Calculations on Fe2Co2Al3Si (P4mm) (2 + 2 superlattice) with MACE-MPA-0 (machine-learned potential) yield a formation energy per atom of -0.5 eV per atom.
Calculations on CrCo2In Heusler alloy with DFT-PBEsol yield a lattice parameter along the a axis of 5.884 Å, a calculated density of 9.281 g/cm3, an average nearest-neighbor distance of 2.548 Å and a Co–neighbour distance averaged over the 8 closest atoms of 2.548 Å. In experiments on it, a = 6.06 Å (Heusler).
Calculations on SrNiCu2 (R3m) with vdW-DF-cx yield a density of states within about 0.4 eV of the Fermi energy of 0.535 states/eV per atom.
With DFT (r2SCAN), we obtain for Zr4TeSe (C2/m) a Te–neighbour distance averaged over the 6 closest atoms of 2.899 Å.
Calculations on L12 TiPd3 with DFT (r2SCAN) yield an average volume per atom of 15 Å^3/atom. Experimentally, TiPd3 (Pm-3m) has a volume of 13.94 Å³/atom (diffraction).
Calculations on CePtSi (I4_1md) with DFT (r2SCAN) yield a theoretical bandgap energy of 0.0 eV. As measured, CePtSi (I41md) has a band gap of 0 eV (a metal, no gap).
With B3PW91, we obtain for rutile GeO2 a theoretical bandgap energy of 4.0 eV. As measured, GeO2 (P42/mnm) has a band gap of 4.6 eV (rutile, single crystal, spectroscopic ellipsometry).
With SCAN, we obtain for V2GaC MAX phase (remark: doubtful: it includes the strain energy of another functional's geometry) a formation energy per atom of -0.6 eV per atom.